AlBiSe (P21/m), -2.4% uniaxial strain along [010] by r2SCAN+D3(BJ) -> maximum first-shell Se–neighbour separation r_max 2.466 Å, average transverse strain 0.696 %
magnesium metatitanate (C2/m) by DFT-PBEsol -> lowest ω_opt(Γ) (< 0 if imaginary) 108.9 cm-1, average ε∞ 3.976, directionally averaged lattice thermal conductivity κL at 300 K 10.29 W/m-K, average κL at 300 K (isotopically pure) 10.40 W/m-K, mean long-wavelength refractive index 1.994; vs observed: MgTiO3 (R-3): thermal conductivity = 7.53 W/(m K) (commercial dielectric ceramic grade); MgTiO3 (geikielite (hexagonal), R-3): refractive index = 2.19 (mean index)
MgMo2O4 (Fd-3m) by DFT-PBEsol -> average DOS within approximately ±0.4 eV of the Fermi level 0.474 states/eV per atom
V2MoSi (P42/mmc) by DFT-PBEsol -> lowest ω_opt(Γ) (< 0 if imaginary) 192.3 cm-1, e-ph resistivity at 300 K (I ∥ ab) 66.44 μΩ-cm, phonon-induced electrical resistivity in the c direction at 300 K 61.93 μΩ-cm, dimensionless electron–phonon coupling λel-ph 0.414, average distance an electron travels between collisions at 300 K 4.020 nm
FrTlIBr (P2/m) by optB86b-vdW -> V/N 46.6 Å3/atom
InAlGa2AsSb3 (Pm) by DFT (r2SCAN) -> average nearest-neighbor distance around Al (CN = 4) 2.644 Å, average nearest-neighbor distance around Ga (CN = 4) 2.629 Å
CdIn2SiN4 (I-42m) by PET-OMat-S (machine-learned potential) (remark: without LO-TO splitting) -> highest Γ-point phonon frequency 744 cm-1
V2MoW (Pmmm) by r2SCAN+SOC -> V/N 14.5 Å3/atom
Sr2Li2CoO2S2 (I4/mmm) by MACE-MPA-0 (machine-learned potential) (remark: doubtful: it relaxed to a cell whose proportions differ from the given one's by over 8%) -> bulk modulus 69 GPa
MgZnTe2 (R3m) by PET-OMat-S (machine-learned potential) -> directionally averaged lattice thermal conductivity κL at 300 K 7.776 W/m-K, lattice thermal conductivity perpendicular to the c axis at 300 K 7.717 W/m-K, c-axis phonon thermal conductivity κph at T = 300 K 7.893 W/m-K, average κL at 300 K (isotopically pure) 8.017 W/m-K
W2SO5 (P4mm), biaxially strained by +1% in the (110) plane by hybrid DFT (HSE06) -> calculated VBM–CBM gap 1.66 eV
Zr3ZnPtNiAl3 (P-6) by MACE-MPA-0 (machine-learned potential) -> lowest ω_opt(Γ) (< 0 if imaginary) 101.7 cm-1
Cr3C (Immm) by DFT-PBEsol -> formation energy per atom 0.02 eV/atom
Cu2SnSeTe2 (Cmc2_1) by DFT-PBEsol -> θD from the mean sound velocity 200.8 K
La2Br4ICl (Amm2) by DFT (r2SCAN) (remark: doubtful) -> harmonic average of the effective mass of holes over crystal directions 1.435 m_0
ZrPt2SSe5 (P3m1), ε = +2.25% along [0001], all other strain components zero by HISS+SOC -> calculated lowest direct band-gap energy E_dir 1.332 eV
MnFeNiGa (Imm2) by hybrid DFT (HSE06) -> magnetic moment per atom 1.71 μ_B/atom; vs observed: MnFeNiGa (F-43m): saturation moment per atom = 0.8625 μB (5 K, SQUID magnetometry)
SrMg2Cu2 (Fmmm) by MS0 -> average DOS within approximately ±0.4 eV of the Fermi level 0.496 states/eV per atom
rock-salt CaTe (Fm-3m), +4.5% biaxial strain in the (110) plane by vdW-DF-cx -> strain energy per atom 29.19 meV per atom, average in-plane stress (tensile positive) 3.117 GPa
SnSi3 (P3m1), -2% strain applied along the [0001] axis by evGW@r2SCAN -> calculated VBM–CBM gap 0.62 eV
MgCdO2 (I-42d) by PET-MAD-S 1.6 (machine-learned potential) -> modulus of rigidity (Hill average) 30.38 GPa, Hill Young's modulus EH 83.68 GPa, relative energy vs. the R-3m polymorph 68.93 meV per atom, Hill-averaged Poisson ratio 0.377, polycrystalline longitudinal sound velocity 5.516 km/s, polycrystalline transverse sound velocity 2.449 km/s
InGa3As4 (R3m) by GFN1-xTB (tight binding) -> V/N 24.3 Å3/atom
delafossite YCuO2 (R-3m), ε = +2% along [11-20], all other strain components zero by DFT (r2SCAN) (remark: without LO-TO splitting) -> highest Γ-point phonon frequency 667 cm-1
SrCaNCl (R3m) by DFT (r2SCAN) -> static relative permittivity 13.1
chalcopyrite AgInS2 (I-42d), -3% biaxial strain in the (001) plane by hybrid DFT (HSE06) -> calculated VBM–CBM gap 1.53 eV; vs observed: unstrained AgInS2 (chalcopyrite, I-42d): band gap = 1.9 eV (298 K, low-temperature form)
BaMg2P2 (P-3m1) by DFT (r2SCAN) -> mass density 3.287 g/cm^3, mean nearest-neighbour (NN) spacing 2.753 Å, a-axis length 4.362 Å, lattice parameter c 7.601 Å, shortest distance between magnesium and a neighbouring atom 2.619 Å; vs observed: a = 4.367 Å (powder, Guinier X-ray diffraction)
TlGa3Al2N6 (P3m1) by vdW-DF-cx (remark: doubtful: it includes the strain energy of another functional's geometry) -> formation energy per atom -0.63 eV/atom
SrSnF6 (Fm-3m) by DFT-PBEsol -> formation energy per atom -3.08 eV/atom
ZrPt3Si2 (P6/mmm), lattice parameters set to ZrCo3Si2 values by HISS -> calculated VBM–CBM gap 0.00 eV
K2ZnO2 (I4/mmm) by DFT-PBEsol -> lowest ω_opt(Γ) (< 0 if imaginary) 80.52 cm-1, average ε∞ 2.938, directionally averaged lattice thermal conductivity κL at 300 K 3.118 W/m-K, lattice thermal conductivity perpendicular to the c axis at 300 K 2.645 W/m-K, c-axis phonon thermal conductivity κph at T = 300 K 4.063 W/m-K, average κL at 300 K (isotopically pure) 3.157 W/m-K
BeHg3TeS3 (R3m), -2.4% uniaxial strain along [1-100] by DD-r2SCANH -> calculated VBM–CBM gap 1.25 eV
Hf8Pd (I4/mmm) by DFT-PBEsol -> lowest ω_opt(Γ) (< 0 if imaginary) 53.34 cm-1